First-principles data

MoMn2Al5 (I4/mmm), -4.5% uniaxial strain along [100], other dimensions held
functional: hybrid DFT (HSE06)
calculated electronic band gap: 0.0 eV

Mg3Cd3S4Se2 (P3m1), -3% biaxial strain in the (0001) plane
functional: M08-HX
calculated electronic band gap: 4.4 eV

Ba2LaNbO6 (C2/m), +3% shear strain between [010] and [100]
functional: DFT (PBEsol)
calculated electronic band gap: 3.1 eV

Li2O (lithia) (P42/mnm, tetragonal)
functional: DFT (r2SCAN)
calculated electronic band gap: 4.2 eV
lab value: Li2O (Fm-3m): optical gap 6.6 eV (optical absorption)

F6Mn2Pb (P-31m, trigonal), (11-20)-layered antiferromagnetic order
functional: optB88-vdW+U+SOC
calculated electronic band gap: 3.5 eV

CGaMo2 (P-6m2, hexagonal), sheared by +1.5% between the [1-100] and [11-20] axes
functional: PBEsol+DMFT
calculated electronic band gap: 0.0 eV
lab value: unstrained CGaMo2 (MAX phase, P63/mmc): band gap 0 eV (a metal, no gap)

GaNTi3 (Cmcm, orthorhombic)
functional: hybrid DFT (HSE06)
calculated electronic band gap: 0.0 eV

SnCd7Se4Te4 (Pm)
functional: hybrid DFT (HSE06)
calculated electronic band gap: 0.0 eV

O10P2TaV (P4mm, tetragonal), external pressure of 2 GPa
functional: DD-RSH-CAM
calculated electronic band gap: 4.4 eV

ordered Ga0.25In0.75As0.5Sb0.5 (Pm, monoclinic)
functional: optB88-vdW
calculated electronic band gap: 0.0 eV

C6H18F2N2Pd (C2/m)
functional: r2SCAN+rVV10
calculated electronic band gap: 2.7 eV

C20H14N4 (P-1, triclinic), external pressure of 1.5 GPa
functional: HSE06+D3
calculated electronic band gap: 2.6 eV

C4H4N2O3 (P-1), at 3 GPa
functional: rVV10
calculated electronic band gap: 2.3 eV

O7Sc2Ti2 (Fd-3m, cubic)
functional: DD-r2SCANH
calculated electronic band gap: 4.2 eV

CF2Sc2 (R-3m, rhombohedral), sheared by +2.25% between the [11-20] and [0001] axes
functional: MGGAC
calculated electronic band gap: 1.4 eV

H2NTl (P21/m, monoclinic), (001)-plane biaxial strain: +1.5%, cell clamped out of plane
functional: B1WC
remark: doubtful: a control may not isolate what it is meant to, or may not be quite as described
calculated electronic band gap: 1.6 eV

MoRh3Al2 (P4/mmm), +1.5% uniaxial strain along [001]
functional: hybrid DFT (HSE06)
calculated electronic band gap: 0.0 eV

Co4InSbSn2 (I4/mmm, tetragonal)
functional: hybrid DFT (HSE06)
calculated electronic band gap: 0.0 eV

Ba3Se4Zn (R-3c, rhombohedral)
functional: DD-PBE0
calculated electronic band gap: 2.7 eV

Co2HfS8Zr2 (C2/m, monoclinic)
functional: OFR2
calculated electronic band gap: 0.0 eV

KTlInF7 (Amm2)
functional: hybrid DFT (HSE06)
calculated electronic band gap: 4.7 eV

Al8NbNi2 (Immm, orthorhombic), ε_biax = +1.5% in the (100) plane
functional: DFT (PBEsol)
calculated electronic band gap: 0.0 eV

ZrTa4Mo (Amm2)
functional: PBEsol+DMFT
calculated electronic band gap: 0.0 eV

AlCsTe2 (Immm, orthorhombic), external pressure of 2 GPa
functional: DFT (PBEsol)
calculated electronic band gap: 1.2 eV

Bi2Ge2Se7 (C2/m, monoclinic)
functional: DFT-LDA
remark: doubtful: it relaxed to a cell whose proportions differ from the given one's by over 8%
calculated electronic band gap: 0.0 eV

C10H7Sb3 (P-1, triclinic)
functional: HSE06+D3(BJ)
calculated electronic band gap: 1.1 eV

Hf3S2SeTe3 (R3)
functional: rev-vdW-DF2
calculated electronic band gap: 0.0 eV

rhombohedral tungsten disulphide, sheared by +1.5% between the [1-100] and [11-20] axes
functional: HSE06+D3
calculated electronic band gap: 1.7 eV
lab value: unstrained WS2 (3R, R3m): optical gap 2.07 eV

Cu3Mo2Pt6W (Cmmm, orthorhombic), ε_biax = -2% in the (001) plane
functional: r2SCAN+SOC
calculated electronic band gap: 0.0 eV

AsN7Pt4 (R3, rhombohedral)
functional: B3PW91
calculated electronic band gap: 1.2 eV

ZrS2 (R-3m)
functional: DFT-LDA
calculated electronic band gap: 0.7 eV
lab value: ZrS2 (phase not stated): band gap 1.7 eV (bulk)

Ti2PSb (P63/mmc), -2% uniaxial strain along [11-20]
functional: LDA+SOC
calculated electronic band gap: 0.0 eV